tetragonal lead titanate | GW (G₀W₀@PBE) | calculated energy gap: 3.49 eV
AgCuGa2Se4 (space group I-4), at 6 GPa | HSE06 | calculated energy gap: 1.55 eV
actinium dihydride (AcH₂) (space group Fm3̄m, no. 225), uniaxial strain ε = -0.75% along [111] | LDA+SOC | calculated energy gap: 0.00 eV
BiSbSe₃, free-standing 2D crystal, isotropic in-plane strain of +1.2% | PBEsol | calculated energy gap: 0.40 eV
HfTi7Si8 (space group Pm), -0.5% uniaxial strain along [010] | PBEsol | calculated energy gap: 0.00 eV
SnPbSi₂Ge₄ (space group I4̄, no. 82), biaxially strained by -2% in the (001) plane | LDA | calculated energy gap: 0.15 eV
Zn4SnSiO8 (space group I-4) | PBEsol | calculated energy gap: 1.74 eV
Mo3IrCuAl3 (space group P3m1) | LDA | calculated energy gap: 0.00 eV
Ge2N2O (space group Cmc21) | PBE | calculated energy gap: 2.58 eV
HfGeSiO6 (space group P2) | HSE06 | calculated energy gap: 6.25 eV
Mg₃HgO₄ (space group Cmmm, no. 65), -2.25% biaxial strain in (100), no Poisson relaxation | HSE06@PBE | calculated energy gap: 2.30 eV
titanium orthosilicate (TiSiO₄) (space group F222, no. 22), at the lattice parameters of SnSiO₄ | r²SCAN | calculated energy gap: 3.88 eV
VTaC₂ (space group P6̄, no. 174), biaxially strained by -1.2% in the (112̄0) plane | r²SCAN | calculated energy gap: 0.00 eV
Cd4TeS3 (space group P-43m) | HSE06 | calculated energy gap: 1.44 eV
zinc-blende GaAs (space group F-43m) | LDA | calculated energy gap: 0.45 eV; vs measured: band gap 1.42 eV (cubic, direct)
KScZr₂O₆ (space group Amm2, no. 38), at the lattice parameters of KScTi₂O₆ | r²SCAN | calculated energy gap: 4.21 eV
Ruddlesden-Popper Sr2TiO4 (space group I4/mmm), at 4 GPa | r²SCAN | calculated energy gap: 2.53 eV; vs measured: Sr2TiO4 (Ruddlesden-Popper n=1 layered perovskite, tetragonal, I4/mmm) at ambient pressure: band gap 3.33 eV (powder, UV-Vis diffuse reflectance)
brucite MgH₂O₂ (space group P3̄m1, no. 164) | GW (G₀W₀@PBE) | calculated energy gap: 7.59 eV
cubic ruthenium diselenide | GW (G₀W₀@PBE) (remark: doubtful: the gap is so narrow that the bands may be crossed or inverted) | calculated energy gap: 0.04 eV; vs measured: band gap 0.9 eV
RuNiCu₂ (space group R3m, no. 160) | PBE | calculated energy gap: 0.00 eV
PbSb (space group P6/mmm) | r2SCAN+rVV10 | calculated energy gap: 0.00 eV; vs measured: PbSb (phase not stated): band gap 0 eV (a metal, no gap)
ScYAl₂O₆ (space group P3̄m1, no. 164), biaxially strained by -3% in the (0001) plane | LDA | calculated energy gap: 3.86 eV
barium iron niobate (Ba₂FeNbO₆) (space group Fm3̄m, no. 225) | LDA | calculated energy gap: 0.00 eV
Ge₂SiN₄ (space group P2₁/m, no. 11), uniaxial strain ε = +2% along [001] | PBE | calculated energy gap: 2.57 eV
MgCdTe₂ (space group P3m1, no. 156), biaxially strained by -1.5% in the (0001) plane | WC | calculated energy gap: 1.29 eV
GaAlSb₂ (space group P3m1, no. 156) | PBE0@PBE | calculated energy gap: 1.70 eV
W₆AlSiC₄ (space group P6̄m2, no. 187), at the lattice parameters of Ti₆AlSiC₄ | r²SCAN | calculated energy gap: 0.00 eV
SiGe (space group R3̄m, no. 166) | GW (G₀W₀@PBE) | calculated energy gap: 0.92 eV; vs measured: Si0.5Ge0.5 (alloy, amorphous): optical gap 1.45 eV (film, hydrogenated a-Si,Ge:H, about 50 at.% Ge, glow discharge, Tauc plot)
MgGeO3 (space group R32), -0.8% biaxial strain in the (11-20) plane | HSE06@PBE | calculated energy gap: 4.99 eV; vs measured: unstrained MgGeO3 (Pbca): optical gap 5.68 eV (polycrystal, 295 K, diffuse reflectance)
Zr₃Cl₄F₂, free-standing 2D crystal, uniaxial strain of +1.5% in the sheet plane, transverse to the shortest primitive vector | r²SCAN | calculated energy gap: 1.32 eV
Ge3Si5 (space group Cm), at 6 GPa | mBJ | calculated energy gap: 0.88 eV
W₃MoTe₈ (space group P6̄m2, no. 187) | rev-vdW-DF2 | calculated energy gap: 0.75 eV